D88 Zr5Si3; vdW-DF-C09; volume: 19.0 Å³/atom; vs measured: volume 18.71 Å³/atom (diffraction)
GaAlAs2 (Cm), R3m order; GGA-PBEsol; calculated band gap: 0.65 eV
ordered SrHf0.5Ti0.5O3 (Fm-3m, no. 225), +2.4% (001) biaxial strain; GGA-PBE; mean in-plane stress σ_∥ (positive = tensile): 7.588 GPa
TiHf2NbSe8 (Cmm2, no. 35); r²SCAN; volume: 24.6 Å³/atom
GaB5N3Sb3 (C2, no. 5), P = 1.5 GPa; PBE+D3(BJ); unit cell dimension a: 8.839 Å; unit-cell parameter b: 5.051 Å; c: 9.440 Å; mass per unit volume: 4.256 g/cc; mean nearest-neighbour distance: 1.696 Å; minimum distance from B to its nearest neighbors: 1.380 Å
Au7Cu (C2/m, no. 12); EAM (force field); bulk elastic modulus: 179 GPa
GePb2O6 (C2, no. 5); GGA-PBEsol (remark: doubtful: the gap is so narrow that the bands may be inverted); hole effective mass m_h* harmonically averaged over directions: 2.497 mₑ
chromite (FeCr2O4), +2% (001) biaxial strain; HSE03; net magnetic moment μ: 0.29 μ_B/atom; vs measured: unstrained FeCr2O4 (spinel, Fd-3m): saturation moment per atom 0.11 μB
FePtNi2 (P-6m2, no. 187); GGA-PBE; unit cell dimension a: 2.636 Å; c: 8.385 Å; mass per unit volume: 12.12 g/cc; mean nearest-neighbour distance: 2.522 Å; minimum distance from Fe to its nearest neighbors: 2.484 Å; distance from iron to the furthest atom in its first coordination sphere: 2.636 Å
Mn2ZrSnO6 (R3); LDA; largest local spin magnetic moment μ_spin: 4.608 Bohr magnetons
Bi4AsTe4Cl (C2/m), -3% biaxial strain in the (100) plane; PET-MAD-S 1.6+D3(BJ) (machine-learned potential); volume: 31.7 Å³/atom
CsRbSiBrI5 (Imm2, no. 44), +2.4% (001) biaxial strain; GGA-PBE; calculated band gap: 0.44 eV